DFT results

Ru2Rh4In5Ga [I4mm, No. 107]
functional: PET-MAD-S 1.6 (machine-learned potential)
remark: without LO-TO splitting
highest phonon wavenumber at q = 0 (without LO–TO splitting): 229 cm-1

Hg3SeTe2 [Pmm2, No. 25]
functional: r2SCAN
remark: without LO-TO splitting
highest phonon wavenumber at q = 0 (without LO–TO splitting): 162 cm-1

Bi2OS2 [P4/nmm, No. 129]
functional: rVV10
remark: without LO-TO splitting
highest phonon wavenumber at q = 0 (without LO–TO splitting): 446 cm-1

BeCdSi2As4 [I-4, No. 82], [001] axis strained uniaxially by -0.75%
functional: HSE06
remark: without LO-TO splitting
highest phonon wavenumber at q = 0 (without LO–TO splitting): 481 cm-1

CsRbBr2F2 [I4mm, No. 107], external pressure of 4 GPa
functional: r2SCAN
remark: without LO-TO splitting
highest phonon wavenumber at q = 0 (without LO–TO splitting): 310 cm-1

hexagonal-diamond Ge [P63/mmc], +1.2% biaxial strain in the (11-20) plane
functional: r2SCAN
remark: without LO-TO splitting
highest phonon wavenumber at q = 0 (without LO–TO splitting): 291 cm-1
experimental value: unstrained Ge (4-layer polytype, P63/mmc): highest zone-centre phonon 299 cm⁻¹ (powder, Raman)

Y2SiMoO8 [I-4, No. 82], (001) plane strained biaxially by +1.2%
functional: r2SCAN
remark: without LO-TO splitting
highest phonon wavenumber at q = 0 (without LO–TO splitting): 886 cm-1

LiMg3Ge8 [R-3m]
functional: MACE-MPA-0 (machine-learned potential)
remark: without LO-TO splitting
highest phonon wavenumber at q = 0 (without LO–TO splitting): 270 cm-1

GaGeSbSe4 [R3m, No. 160], in the unit cell of ScGeSbSe4
functional: rVV10
remark: without LO-TO splitting
highest phonon wavenumber at q = 0 (without LO–TO splitting): 216 cm-1

BaNiO2 [Cmcm]
functional: PBEsol
remark: without LO-TO splitting
highest phonon wavenumber at q = 0 (without LO–TO splitting): 596 cm-1

Cs2Sr2BiAs [P4mm, No. 99]
functional: PET-OMAD-S (machine-learned potential)
remark: without LO-TO splitting
highest phonon wavenumber at q = 0 (without LO–TO splitting): 141 cm-1

InLuZn [P-62m], on the lattice of MgLuZn
functional: PBEsol
remark: without LO-TO splitting
highest phonon wavenumber at q = 0 (without LO–TO splitting): 180 cm-1

SnGe5P6 [Cm, No. 8], external pressure of 1.5 GPa
functional: rVV10
remark: without LO-TO splitting
highest phonon wavenumber at q = 0 (without LO–TO splitting): 354 cm-1

VC2 [P6/mmm, No. 191], in the unit cell of VB2
functional: PBEsol
remark: without LO-TO splitting
highest phonon wavenumber at q = 0 (without LO–TO splitting): 395 cm-1

RhMn [Pm-3m, No. 221]
functional: MACE-MPA-0 (machine-learned potential)
remark: without LO-TO splitting
highest phonon wavenumber at q = 0 (without LO–TO splitting): 197 cm-1

Bi4Se3O4 [Amm2, No. 38]
functional: SevenNet-l3i5 (machine-learned potential)
remark: without LO-TO splitting
highest phonon wavenumber at q = 0 (without LO–TO splitting): 417 cm-1

Ge2Sb2Se5 [R3m]
functional: rev-vdW-DF2
remark: without LO-TO splitting
highest phonon wavenumber at q = 0 (without LO–TO splitting): 210 cm-1

wurtzite ZnO, +1.6% (11-20) biaxial strain, out-of-plane dimension fixed
functional: PBEsol
remark: without LO-TO splitting
highest phonon wavenumber at q = 0 (without LO–TO splitting): 513 cm-1
experimental value: ZnO (P63mc): highest zone-centre phonon 552 cm⁻¹ (the silent B1 mode, at 10 K, by inelastic neutron scattering, on a single crystal)

GaAl3N3As [P3m1]
functional: BEEF-vdW
remark: without LO-TO splitting
highest phonon wavenumber at q = 0 (without LO–TO splitting): 698 cm-1

A15 Cr3Si
functional: PET-OMAD-S (machine-learned potential)
remark: without LO-TO splitting
highest phonon wavenumber at q = 0 (without LO–TO splitting): 419 cm-1

Na3LuI6 [R3, No. 146]
functional: r2SCAN
remark: without LO-TO splitting
highest phonon wavenumber at q = 0 (without LO–TO splitting): 151 cm-1

HfCuAl5 [P4/mmm, No. 123]
functional: PET-OMat-S (machine-learned potential)
remark: without LO-TO splitting
highest phonon wavenumber at q = 0 (without LO–TO splitting): 322 cm-1

NbB3 [R-3m, No. 166]
functional: PBEsol
remark: without LO-TO splitting
highest phonon wavenumber at q = 0 (without LO–TO splitting): 870 cm-1

Zr3W3Ge2Si [P-62m, No. 189]
functional: MACE-MPA-0 (machine-learned potential)
remark: without LO-TO splitting
highest phonon wavenumber at q = 0 (without LO–TO splitting): 430 cm-1

Ag2TeI6 [R-3, No. 148]
functional: HSE06+D3(BJ)
remark: without LO-TO splitting
highest phonon wavenumber at q = 0 (without LO–TO splitting): 160 cm-1

Ti4BO [P2/m, No. 10]
functional: HSE06
remark: without LO-TO splitting
highest phonon wavenumber at q = 0 (without LO–TO splitting): 697 cm-1

Hf3MoN4 [Pmm2]
functional: PET-OMAD-S (machine-learned potential)
remark: without LO-TO splitting
highest phonon wavenumber at q = 0 (without LO–TO splitting): 625 cm-1

RhIn2 [Fm-3m, No. 225]
functional: PBEsol
remark: without LO-TO splitting
highest phonon wavenumber at q = 0 (without LO–TO splitting): 168 cm-1

Ga4SbPBi2 [I-4]
functional: r2SCAN
remark: without LO-TO splitting
highest phonon wavenumber at q = 0 (without LO–TO splitting): 329 cm-1

Cd3HgS2Se2 [R3m, No. 160], (10-10) plane strained biaxially by +2%
functional: PBEsol
remark: without LO-TO splitting
highest phonon wavenumber at q = 0 (without LO–TO splitting): 275 cm-1

KYS2 [P-3m1, No. 164], in the unit cell of KBiS2
functional: r2SCAN
remark: without LO-TO splitting
highest phonon wavenumber at q = 0 (without LO–TO splitting): 261 cm-1

Pt [P63/mmc, No. 194]
functional: PET-OMAD-S (machine-learned potential)
remark: without LO-TO splitting
highest phonon wavenumber at q = 0 (without LO–TO splitting): 187 cm-1